Computed values

Cu2PdTe6 in P-31m
functional: r2SCAN+rVV10
calculated band gap: 0.0 eV

MgZn3S4 in I-42m
functional: G0W0 with spin-orbit coupling
calculated band gap: 4.1 eV
lab value: Zn0.75Mg0.25S (alloy, P63mc): band gap = 3.95 eV (film, 300 K, optical transmission)

BaTe3 in P-42_1m, tetragonal
functional: DFT-HSE06
calculated band gap: 1.5 eV

ordered Mg0.8Zn0.2Se in P2_1, monoclinic
functional: G0W0 with spin-orbit coupling
calculated band gap: 4.1 eV

BiF4 in I4_1/amd, tetragonal
functional: DFT-HSE06
calculated band gap: 0.0 eV

WZnO4 in P2/c, monoclinic
functional: evGW0
calculated band gap: 4.9 eV

CNSF5 in Pnma, orthorhombic
functional: DFT-HSE06
calculated band gap: 7.7 eV

ZrTiS6 in Pm
functional: HSE06+D3
calculated band gap: 1.4 eV